Simulation summary

When PbSi₅N₈ (R3̄m, rhombohedral) is calculated with HSE06@PBE, the calculated min. direct gap is 2.229 eV.
When RbYS2 (R-3m) (-2% biaxial strain in the (11-20) plane) is calculated with GW (G0W0@PBE), the calculated energy band gap is 3.7 eV. In experiments on RbYS2 (R-3m), the band gap is 4.04 eV (doped, band edge in photoluminescence excitation).
When TiSi₃O₈ (C2/m, monoclinic) (in the unit cell of GeSi₃O₈) is calculated with PBE0, the calculated energy band gap is 4.4 eV.
When a sheet of MnFeTe₂ is calculated with PW91, the DOS within ~0.2 eV of EF is 0.614 states/eV per atom, the spin polarization around the Fermi energy is 53.97 % and the largest local spin magnetic moment μ_spin is 2.073 μB.